DFT results

| Formula | Space group | Method | Average volume per atom [Å^3/atom] | experiment |
|---|---|---|---|---|
| half-Heusler NiZrSb | - | r2SCAN | 19.0 | - |
| fergusonite NbYO4 | C2/c, #15 | r2SCAN+rVV10 | 12.2 | volume = 12.36 Å³/atom (diffraction) |
| ilmenite AgSbO3 | R-3 | optB86b-vdW | 14.0 | AgSbO3 (Fd-3m): volume = 13.44 Å³/atom (298 K, diffraction) |
| rhombohedral BaBiO3 | R-3 | r2SCAN | 16.6 | volume = 16.52 Å³/atom (diffraction) |